DFT results

WSiC2 (space group #156) (P3m1 ordered phase, 25% dissimilar pairs) was studied in DFT (PBE) (remark: doubtful: it includes the strain energy of another functional's geometry), where its energy relative to the P63mc order equals -91.26 meV/atom.
HfNbO4 (space group I41/amd) (-0.75% biaxial strain in the (100) plane) was studied in PET-OMAD-S (machine-learned potential), where its volume equals 10.2 Å³/atom.
NaCl-type YbSe was studied in DFT-LDA (remark: without LO-TO splitting), where its highest zone-center phonon frequency equals 167 cm-1.
Within PET-OMat-S (machine-learned potential), Ag2GaFeTe4 (space group #82) is found to have a shear modulus (Hill average) of 11.62 GPa, a Young's modulus (Hill average) of 31.67 GPa, an elastic constant C11 of 49.01 GPa, an elastic constant C12 of 35.06 GPa, an elastic constant C13 of 32.87 GPa and an elastic constant C33 of 46.54 GPa.
Within HSE06 hybrid DFT, Al2SeS (space group #187) ((0001) biaxial strain, ε = -0.75%) is found to have a theoretical band gap of 1.89 eV.
BiO2 (space group P42/mnm) (+2.4% uniaxial strain along [001]) was studied in r2SCAN meta-GGA, where its mean transverse strain equals -0.936 %.
Within optB86b-vdW, ZrTiNb2N4 (space group #160) is found to have a density of states within about 0.2 eV of the Fermi level of 0.406 states/eV per atom.
Within DFT (PBE), LaScSi2O7 (space group #5) (-3% biaxial strain parallel to (001), zero out-of-plane strain) is found to have a mean electron effective mass of 2.38 m_e.
Ba2ScTaO6 (space group #123) (P4/mmm ordered phase, 67% dissimilar pairs) was studied in SCAN (remark: doubtful), where its hole mass (harmonic mean over directions) equals 0.746 m_e.
HfSnO4 (space group #65) ([100] axis strained uniaxially by -2.4%) was studied in PET-OMAD-S (machine-learned potential), where its energy relative to the unstrained cell equals 7.603 meV/atom and its uniaxial stress, positive in tension equals -8.386 GPa.
LiInOTe (space group #25) was studied in DFT (PBEsol) (remark: doubtful: it includes the strain energy of another functional's geometry), where its formation energy equals -0.93 eV/atom.
C15 HfZn2 was studied in revPBE, where its density of states within about 0.2 eV of the Fermi level equals 1.114 states/eV per atom.
Within HSE06@PBE, S (space group P3121) (+2.4% biaxial strain in the (11-20) plane, other dimensions held) is found to have a theoretical smallest direct gap of 2.808 eV.
zinc blende AlN was studied in DFT-LDA, where its static dielectric constant equals 8.4. Experiment gives AlN (F-43m) a static permittivity of 8.07 (film, from the ellipsometric dielectric function).
Within r2SCAN meta-GGA, ZrW4N5 (space group I4/m) (remark: doubtful) is found to have a density of states within about 0.2 eV of the Fermi level of 0.336 states/eV per atom.
fluorite-type PtAl2 (space group #225) was studied in r2SCAN meta-GGA, where its volume equals 17.1 Å³/atom. Measurements on it find a volume of 17.20 Å³/atom (diffraction).
Within DFT (PBEsol), hcp Tl is found to have a volume of 28.7 Å³/atom. In the lab, Tl (P63/mmc) shows a volume of 28.57 Å³/atom (297 K, diffraction).
Within DFT (PBE), InBN2 (space group #156) is found to have a mean electron effective mass of 0.16 m_e.
Within DFT (PBEsol), FeCoO2 (space group #10) ((100) biaxial strain, ε = -2.25%) is found to have a longest distance from Co to its first shell of neighbours of 2.099 Å and a strain normal to the (100) plane of 2.412 %.
Within PBE+D4, AlPO4 (space group #186) is found to have a mean electron effective mass of 0.63 m_e.
YScGaN3 (space group #156) was studied in GLLB-SC, where its hole mass (harmonic mean over directions) equals 0.642 m_e.
PdNiSn2 (space group Pmn21) was studied in DFT (PBEsol), where its volume equals 17.7 Å³/atom.
Within DFT (PBEsol), SrCaZrMoO6 (space group Pmmm) (on the lattice of SrCaZrMnO6) is found to have a density of states within about 0.2 eV of the Fermi level of 0.300 states/eV per atom.
Within DFT-LDA, SnVSeTe3 (space group #156) is found to have a density of states within about 0.2 eV of the Fermi level of 0.627 states/eV per atom, a spin polarisation near the Fermi level of -6.91 % and a largest spin moment on one atom of 0.804 μB.